DFT results

Pb₂HgF₆ (I4/mmm) by r²SCAN → average volume per atom 16.1 Å3/atom
Ga₄PAs₃ (I4̄2m) by LDA → average volume per atom 21.7 Å3/atom
IrPdGe2 (Pmc21) by PBEsol → average volume per atom 15.6 Å3/atom
eta2-AlCu, uniaxial [001] strain of +3% by MACE-MPA-0 (machine-learned potential) → average volume per atom 14.2 Å3/atom [experiment: unstrained AlCu (C2/m): volume = 14.03 Å³/atom (diffraction)]
Ni₃Ag₂Cu₇ (P4̄m2) by PET-OMat-S (machine-learned potential) → average volume per atom 12.5 Å3/atom
Ba2TiSnO6 (P4/mmm), +1.5% biaxial strain in the (110) plane by PET-OMAD-S (machine-learned potential) → average volume per atom 13.6 Å3/atom
ZrNb₃O₈ (Cm) by PBEsol → average volume per atom 13.8 Å3/atom
NbO₂ (Fm3̄m), at 6 GPa by PBE → average volume per atom 10.3 Å3/atom [experiment: NbO2 (I41/a) at ambient pressure: volume = 11.69 Å³/atom (diffraction)]
HfSiS (P4/nmm) by PBE → average volume per atom 16.7 Å3/atom [experiment: volume = 16.52 Å³/atom (diffraction)]
MoP (F4̄3m) by PBE → average volume per atom 19.9 Å3/atom [experiment: MoP (P-6m2): volume = 14.35 Å³/atom (diffraction)]
GaAlSb₂ (R3m), (0001) plane strained biaxially by +1% by PET-MAD-S 1.6 (machine-learned potential) → average volume per atom 29.7 Å3/atom
rock salt ZrN (Fm3̄m) by CHGNet 0.3.0 (machine-learned potential) → average volume per atom 12.3 Å3/atom [experiment: volume = 11.99 Å³/atom (diffraction)]
W₃Mo₄ (R3m), uniaxial [0001] strain of -0.75% by EAM (force field) → average volume per atom 15.8 Å3/atom
Heusler ZrCo2Sn (Fm-3m) by PBEsol → average volume per atom 14.9 Å3/atom [experiment: volume = 15.13 Å³/atom (diffraction)]
TiTaC (R3m) by PBE → average volume per atom 13.6 Å3/atom
antiperovskite Ca₃SbN, uniaxial [110] strain of +1% by PET-OMat-S (machine-learned potential) → average volume per atom 23.3 Å3/atom [experiment: unstrained Ca3SbN (Pm-3m): volume = 22.87 Å³/atom (diffraction)]
Tl₂PbSnI₆ (P4/mmm) by r2SCAN+rVV10 → average volume per atom 46.8 Å3/atom
Pb₄Sn₃S₅Se₂ (R3m), (0001) plane strained biaxially by -2% by PBE → average volume per atom 26.4 Å3/atom
Ru4Rh2CoCuAl8 (Cmmm) by SevenNet-l3i5 (machine-learned potential) → average volume per atom 13.4 Å3/atom
Hf₂TiNbN₄ (Pmn2₁), (001) plane strained biaxially by +1% by PET-OMAD-S (machine-learned potential) → average volume per atom 10.8 Å3/atom
hcp La by CHGNet 0.3.0 (machine-learned potential) → average volume per atom 37.7 Å3/atom [experiment: La (Fm-3m): volume = 37.13 Å³/atom (diffraction)]
Sc₂In₂GaN₅ (Cm) by MACE-MPA-0 (machine-learned potential) → average volume per atom 11.7 Å3/atom
AgInTe₂ (R3m), (112̄0) plane strained biaxially by -0.8% by PET-MAD-S 1.6 (machine-learned potential) → average volume per atom 33.8 Å3/atom [experiment: unstrained AgInTe2 (I-42d): volume = 33.02 Å³/atom (diffraction)]
SiGe5N8 (Cc) by PET-OMat-S (machine-learned potential) → average volume per atom 12.4 Å3/atom
PbZrO3 (P4mm), +2.4% biaxial strain in the (100) plane by PBE → average volume per atom 15.6 Å3/atom [experiment: unstrained PbZrO3 (Pbam): volume = 14.27 Å³/atom (100 K, diffraction)]
Cd2SeTe (R3m), +2% biaxial strain in the (0001) plane by PBE+D3(BJ) → average volume per atom 32.7 Å3/atom
NiRu (R3̄m), (0001) plane strained biaxially by +2.4% by PBEsol → average volume per atom 12.5 Å3/atom
PbCd₃S₂Se₂ (Cm), (100) plane strained biaxially by -2% by PBEsol → average volume per atom 27.7 Å3/atom
LuTaO₄ (P4̄m2), at 9 GPa by PBE → average volume per atom 10.8 Å3/atom [experiment: LuTaO4 (P2/c) at ambient pressure: volume = 11.92 Å³/atom (diffraction)]
NbMoN2 (P-6) by PBEsol → average volume per atom 10.9 Å3/atom
InAlSb2 (Pmn21) by RPBE+D3 → average volume per atom 32.6 Å3/atom
TaWSSe₃ (P3m1), (112̄0) plane strained biaxially by -1.2% by rVV10 → average volume per atom 20.9 Å3/atom